Calculated properties

crystal, symmetry, case, theory, remark, result, measured
SrTaP₂Cl, #46, -, GGA-PBEsol, -, lattice constant a 9.753 Å; lattice constant b 6.940 Å; lattice constant c 6.724 Å; density 5.341 g/cm³; mean distance to the nearest neighbour 2.500 Å; shortest distance from Sr to its first shell of neighbours 2.929 Å, -
TiHI, #194, -, GGA-PBE, -, formation energy -0.08 eV/atom, -
ordered ZnSe₀.₅Te₀.₅, #156, -, GGA-PBE, -, lowest optical phonon at the zone centre (negative if imaginary) 45.44 cm⁻¹, -
PbSi₂C₂Sn, #156, -, r²SCAN, doubtful, density of states within about 0.4 eV of the Fermi level 0.220 states/eV per atom, -
LaBi, Fm-3m, -, PET-OMAD-S (machine-learned potential), -, volume 35.8 Å³/atom, -
PbZrO3, Amm2, -, GGA-PBE, doubtful: it includes the strain energy of another functional's geometry, formation energy -2.48 eV/atom, -
LaPt₄In, #216, "biaxial ε_∥ = +0.5%, (001) plane", GGA-PBEsol, -, density 15.37 g/cm³; mean distance to the nearest neighbour 2.839 Å; shortest distance from Pt to its first shell of neighbours 2.683 Å; longest distance from Pt to its first shell of neighbours 2.725 Å; strain normal to the (001) plane -0.595 %, -
ordered Ge₀.₆₂₅Si₀.₃₇₅, #160, -, LAK, -, calculated smallest direct gap 1.145 eV, -
GeScInTe₄, #119, -, GGA-PBEsol, -, density of states within about 0.2 eV of the Fermi level 0.372 states/eV per atom, -
WTa₅Cr₂N₈, #12, in the ferromagnetic phase, GGA-PBEsol, -, volume 9.9 Å³/atom, -
BiVO3, R3m, -, GGA-PBE, -, formation energy -1.65 eV/atom, -
ordered Mg₀.₅Zn₀.₅O, #166, "biaxial ε_∥ = -1.2%, (0001) plane", optB88-vdW, -, calculated smallest direct gap 2.958 eV, "Mg0.5Zn0.5O (alloy, P63mc): band gap 4.5 eV (film)"
ordered Ge₁.₅Si₁.₅N₄, #146, "biaxial ε_∥ = +2.25%, (0001) plane", PBE0@PBE, -, calculated smallest direct gap 4.499 eV, -
RePt3SSe7, P3m1, -, LDA (VWN), -, density of states within about 0.4 eV of the Fermi level 0.420 states/eV per atom, -
BaSnO2, P4mm, -, GGA-PBEsol, doubtful: it includes the strain energy of another functional's geometry, formation energy -1.95 eV/atom, -
NbCl₅, #87, -, optB88-vdW, doubtful: it includes the strain energy of another functional's geometry, formation energy -1.42 eV/atom, "NbCl5 (C2/m): formation enthalpy -797.7 kJ/mol, or -1.378 eV per atom (at 298 K)"
CoAu₂Cu, #12, -, GGA-PBEsol, -, shortest distance from Cu to its first shell of neighbours 2.655 Å; longest distance from Cu to its first shell of neighbours 2.806 Å, -
SnGeO2, Cm, -, rev-vdW-DF2, -, volume 16.6 Å³/atom, -
Sr₂HfTiO₆, #83, uniaxially strained by -1.5% along [001], SevenNet-0 (machine-learned potential), -, "energy relative to the unstrained cell 2.615 meV/atom; uniaxial stress, positive in tension -4.300 GPa", -
Zn2SSe, Cm, -, vdW-DF-C09, -, formation energy -0.74 eV/atom, -
In3GaSe4, P3m1, -, PET-OMat-S+D3(BJ) (machine-learned potential), without LO-TO splitting, highest zone-center phonon frequency 253 cm-1, -
ordered SnS₀.₅Se₀.₅, #123, "+1.6% strain along [100], no Poisson relaxation", GGA-PBE, -, mean distance to the nearest neighbour 2.979 Å; shortest distance from Sn to its first shell of neighbours 2.979 Å; longest distance from Sn to its first shell of neighbours 3.001 Å, -
WNb, #221, under 8 GPa pressure, GGA-PBE, -, volume 16.5 Å³/atom, -
Na₄FeO₃, #9, uniaxially strained by +2% along [001], revTPSS, -, net magnetic moment 0.50 μB/atom, -